First-principles data

Task: estimate the PBE0@PBE result for a neutral O vacancy (site 4 of 5) in Y2GeSiO7 in Cm (33-atom cell).
Answer: computed maximum gap around the Fermi energy 5.737 eV and computed energy separation between the highest filled and lowest empty states 5.737 eV

Task: estimate the r2SCAN meta-GGA result for TiTa$_{2}$NbCo$_{8}$ in P3m1 (remark: doubtful: it includes the strain energy of another functional's geometry).
Answer: ΔH$_{f}$ -0.10 eV/atom

Q: What does r2SCAN meta-GGA give for a $\mathrm{C_{N}}$ center (site 2 of 3) in HfZrTiN$_{3}$ in C2 (substituted fraction x = 1/15)?
A: The substitution energy is 1.37 eV.

Task: estimate the PBE+D3 result for a neutral $\mathrm{v_{Sb}}$ center (next to 2 Se and 4 Te) in Sb$_{4}$SeTe$_{5}$ in P-1 (pure-element reservoirs, 30-atom supercell) (remark: doubtful: it includes the strain energy of another functional's geometry).
Answer: E$_{f}$ 1.40 eV

Q: What does r2SCAN meta-GGA give for Ti2CuAl in Pmmm?
A: The ΔH$_{f}$ is -0.24 eV/atom.

Task: estimate the PET-OMAD-S (machine-learned potential) result for the (110) surface of chalcopyrite CuGaSe2 in I-42d (3.9 Å film).
Answer: surface formation energy 0.35 J/m2

Q: What does DFT (PBEsol) give for the (11-20) face of Pd$_{2}$AgSn$_{2}$ in P3m1 (6.7 Å thick)?
A: The surface formation energy is 0.97 J/m2.

Q: What does DFT (PBEsol) give for the (010) face of CoNi$_{3}$Si$_{2}$ in P2$_{1}$/m (7.3 Å thick)?
A: The surface formation energy is 2.48 J/m2.

Task: estimate the r2SCAN meta-GGA result for a neutral $\mathrm{v_{O}}$ center (site 2 of 3) in GeSi$_{3}$O$_{8}$ in Cmmm (supercell size: 24 atoms).
Answer: average outward displacement of the defect's nearest neighbors -0.029 angstrom and largest displacement of a host atom 0.079 angstrom

Task: estimate the DFT (PBE) result for the (0001) face of nickel disilicide in P-3m1 (21.2 Å thick).
Answer: WF 5.52 eV
In experiments on NiSi2 (Fm-3m), the work function is 5.03 eV.

Q: What does HSE06 hybrid DFT give for the (0001) face of α-quartz germanium oxide (7.7 Å thick)?
A: The E$_{vac}$ − E$_{VBM}$ is 9.55 eV.

Q: What does DFT-LDA give for the (10-10) face of 4H-copper in P6$_{3}$/mmc (8.9 Å thick) (remark: doubtful: it includes the strain energy of another functional's geometry)?
A: The surface formation energy is 1.80 J/m2.
Experiment gives Cu (Fm-3m) a mean surface energy of 1.67 J/m² (near melting point).

Q: What does DFT (PBE) give for a 2D sheet of Sn$_{8}$Te$_{3}$SSe$_{4}$ (remark: doubtful: it includes the strain energy of another functional's geometry)?
A: The mixing energy relative to isostructural Sn$_{2}$SSe and Sn$_{2}$TeSe sheets is 0.919 meV/atom.

Task: estimate the DFT (PBEsol) result for the (010) face of CdAs in Pbca (11.7 Å thick).
Answer: surface formation energy 0.53 J/m2

Task: estimate the DFT (PBEsol) result for a $\mathrm{Mo_{Ta}}$ center (next to 3 C) in Ta$_{4}$CN in P-3m1 (substituted fraction x = 1/16).
Answer: mean density of states in a window of roughly ±0.4 eV centred on E$_{F}$ 0.368 states/eV per atom

Task: estimate the PBE+D3(BJ) result for a 2D sheet of WSSe in R3m (1 layer thick).
Answer: mean nearest-neighbour (NN) spacing 2.455 angstrom, thickness d from the bottommost to the topmost atom 3.264 angstrom and unit cell dimension a 3.220 angstrom

Q: What does DFT (PBE) give for lead zirconate titanate 50/50 in Pmm2?
A: The ε$_{s}$ is 143.4.
As measured, PbZr0.5Ti0.5O3 (alloy, P4mm) has a static permittivity of 641 (298 K, capacitance bridge).

Task: estimate the PBE0 result for a $\mathrm{Sn_{Pb}}$ center (next to 2 S and 4 Se) in Pb$_{2}$SSe in P4mm (substituted fraction x = 1/16).
Answer: computed maximum gap around the Fermi energy 1.078 eV and computed energy separation between the highest filled and lowest empty states 1.078 eV
In experiments on undoped PbS0.5Se0.5 (alloy, Fm-3m), the band gap is 0.33 eV (300 K).

Q: What does SevenNet-l3i5 (machine-learned potential) give for MgCdZnCuO4 in Pm?
A: The ΔH$_{f}$ is -1.31 eV/atom.

Q: What does DFT (PBE) give for Ti$_{4}$CoIrNi$_{2}$Si$_{4}$ in Pm?
A: The mean density of states in a window of roughly ±0.4 eV centred on E$_{F}$ is 0.705 states/eV per atom and the energy of mixing ΔE$_{mix}$ (reference states: Ti$_{2}$IrNiSi$_{2}$ and Ti$_{2}$CoNiSi$_{2}$, both in space group P21/m) is 1.476 meV/atom.

Task: estimate the DFT (PBEsol) result for the (11-20) face of NbWMo in P3m1 (9.0 Å thick).
Answer: WF 4.59 eV

Q: What does BLYP give for β-TaNO in P21/c?
A: The computed min. direct gap is 2.139 eV.
Experimentally, it has a smallest direct gap of 2.67 eV (powder, optical).

Q: What does DFT (PBEsol) give for Co substituting for Cr in NaLiCr2F8 in Immm (1 in 6)?
A: The substitution energy is 3.18 eV.

Task: estimate the r2SCAN meta-GGA result for the (110) face of cubic mercuric telluride in F-43m (4.6 Å thick).
Answer: E$_{vac}$ − E$_{VBM}$ 5.20 eV
In experiments on HgTe (F-43m), the ionisation energy is 5.5 eV (photoelectric threshold).